When rock-salt CsF (Fm-3m) (at 4 GPa) is calculated with r²SCAN, the cell volume per atom is 24.3 Å³ per atom. In the lab, CsF (Fm-3m) at ambient pressure shows a volume of 27.11 Å³/atom (diffraction).
When BiInS3 (R3c) is calculated with PBEsol+D3, the cell volume per atom is 23.8 Å³ per atom.
When CaMg2Bi2 (P-3m1) ([11-20] axis strained uniaxially by -1.5%) is calculated with PBEsol, the cell volume per atom is 29.3 Å³ per atom. Experimentally, unstrained CaMg2Bi2 (P-3m1) has a volume of 29.57 Å³/atom (173 K, diffraction).
When ZnPb3O4 (P4mm) is calculated with PET-OMAD-S+D3(BJ) (machine-learned potential), the cell volume per atom is 16.8 Å³ per atom.
When Cs2RbBiF6 (Fm-3m) is calculated with PET-OMAD-S (machine-learned potential), the cell volume per atom is 23.4 Å³ per atom. Experiment gives Cs2RbBiF6 (Fm-3m) a volume of 22.96 Å³/atom (diffraction).
We ran MACE-MPA-0 (machine-learned potential) on Al3P2As (P-3m1) ((0001) biaxial strain, ε = +2%) and found that its cell volume per atom is 17.2 Å³ per atom.
We ran PW91 on HfAlC2 (R-3m) and found that its cell volume per atom is 11.4 Å³ per atom.
When YScTaNbO8 (P2) (-1.2% uniaxial strain along [001]) is calculated with PBEsol, the cell volume per atom is 11.9 Å³ per atom.
When TiTaSiGe (Pmmm) ([100] axis strained uniaxially by +2%) is calculated with PBE, the cell volume per atom is 16.1 Å³ per atom.
When Ca2Zn3O5 (Immm) (at 16 GPa) is calculated with PBE, the cell volume per atom is 11.0 Å³ per atom.
When In3GaSb4 (Amm2) is calculated with PBE, the cell volume per atom is 35.3 Å³ per atom.
When Ru6Ir (P-3m1) is calculated with r²SCAN, the cell volume per atom is 13.7 Å³ per atom.